DFT results

A V_W^0 center (next to 4 Mo and 4 W) in ordered W0.75Mo0.25 (Fm-3m) (32-atom simulation cell, Mo-rich chemical potentials) was studied in hybrid DFT (HSE06) (remark: doubtful: it includes the strain energy of another functional's geometry), where its energy of formation equals 4.05 eV.
Pt3Ag5 (P4/mmm) was studied in DFT (PBEsol), where its density of electronic states g(E) within roughly 0.4 eV on either side of the Fermi level equals 0.730 states/eV per atom.
Within DFT (r2SCAN), wurtzite HgSe (P63mc) (remark: doubtful: two programs disagree under PBEsol) is found to have an average volume per atom of 29.7 Å³ per atom. In the lab, HgSe (F-43m) shows a volume of 28.15 Å³/atom (diffraction).
A freestanding sheet of In2AlSe3 (P1) (2 layers thick) was studied in vdW-DF-C09, where its VBM depth below vacuum equals 5.61 eV.
the InCu2Mg(110) surface (Fm-3m) (4.4 Å thin film) was studied in DFT (PBEsol) (remark: doubtful), where its density of electronic states g(E) within roughly 0.2 eV on either side of the Fermi level equals 0.317 states/eV per atom.
the ZnAgHf(100) surface (P4/nmm) (7.8 Å thin film) was studied in MS0 (remark: doubtful: it includes the strain energy of another functional's geometry), where its surface energy γ equals 1.65 J m-2.
A V_Al^0 center (next to 1 Al) in Al4Ca5 (C2/m) (36-atom simulation cell, Al-rich chemical potentials) was studied in hybrid DFT (HSE06) (remark: doubtful: it includes the strain energy of another functional's geometry), where its energy of formation equals 0.73 eV.
Within DFT (PBEsol), ZrMg2O4 (C2/m) is found to have an average electron effective mass of 0.72 m₀.
Within DFT (PBEsol), the Ni5Fe4Mn(110) surface (P4/m) (3.9 Å thin film) is found to have a magnetic moment of 1.83 μ_B/atom.
ordered Sn0.5Si2.5Ge2C (P3m1) was studied in GFN1-xTB (tight binding), where its density of electronic states g(E) within roughly 0.4 eV on either side of the Fermi level equals 0.109 states/eV per atom.
A V_Na^0 center in TaSr3NaO6 (R-3c) (supercell size: 44 atoms) was studied in hybrid DFT (HSE06), where its calculated widest DOS gap near the Fermi level EF equals 5.199 eV, its calculated E_gap (HOMO-LUMO) equals 0.000 eV, its total spin magnetic moment of the cell equals 1 μB and its maximum spin magnetic moment on a single atom equals 0.157 μB.
Te substituting for Br in CuGaBr4 (I-4) (1 in 20) was studied in r2SCAN+rVV10, where its calculated widest DOS gap near the Fermi level EF equals 1.593 eV and its calculated E_gap (HOMO-LUMO) equals 0.444 eV.
Within PET-MAD-S 1.6 (machine-learned potential), Ga3CdZn2V (C2/m) is found to have a K0 of 88 GPa.
A neutral Al vacancy (site 1 of 6) in GaAl6N3P4 (R3m) (42-atom cell) was studied in DFT (PBEsol) (remark: doubtful), where its total spin magnetic moment of the cell equals 0.289 μB and its maximum spin magnetic moment on a single atom equals 0.047 μB.
Within hybrid DFT (HSE06), S substituting for O (4-fold site) in Rb2Li2ThO4 (C2/m) (1 in 16) is found to have a calculated widest DOS gap near the Fermi level EF of 4.829 eV and a calculated E_gap (HOMO-LUMO) of 4.829 eV.
the GaMn2V(110) surface (Fm-3m) (8.1 Å thin film) was studied in DFT (LDA) (remark: doubtful), where its magnetic moment equals 0.89 μ_B/atom.
Within optPBE-vdW, the (110) surface of TiMnFePt (F-43m) (4.2 Å film) (remark: doubtful) is found to have a magnetic moment of 0.71 μ_B/atom.
Within hybrid DFT (HSE06), Ga3ZnCo4 (P4/mmm) (remark: doubtful: it includes the strain energy of another functional's geometry) is found to have a heat of formation of -0.01 eV atom⁻¹.
Within hybrid DFT (HSE06), AlN is found to have a calculated widest DOS gap near the Fermi level EF of 5.598 eV and a calculated E_gap (HOMO-LUMO) of 5.598 eV. In the lab, it shows a band gap of 6.28 eV (wurtzite, 300 K).
Within DFT (PBEsol), the AlIn2N2As(100) surface (Imm2) (7.3 Å thin film) is found to have a conduction band minimum below the vacuum level of 4.46 eV.
the VRb2Se5(001) surface (C2) (4.9 Å thin film) was studied in DFT (r2SCAN) (remark: not the ground state), where its magnetic moment equals 0.12 μ_B/atom.
O substituting for N in Ta4Al2CN (P-3m1) (1 in 4) was studied in hybrid DFT (HSE06) (remark: doubtful), where its substitution energy equals -0.26 eV.
Within DFT (PBEsol), a (110) film of WCu4Al3 (about 8 Å thick) is found to have a density of electronic states g(E) within roughly 0.2 eV on either side of the Fermi level of 0.249 states/eV per atom.
NiPd2CoGe8 (C2) was studied in DFT (PBEsol), where its density of electronic states g(E) within roughly 0.4 eV on either side of the Fermi level equals 0.360 states/eV per atom and its ΔH_mix relative to Co3NiGe8 (C2) and Pd3NiGe8 (C2) equals 18.91 meV per atom.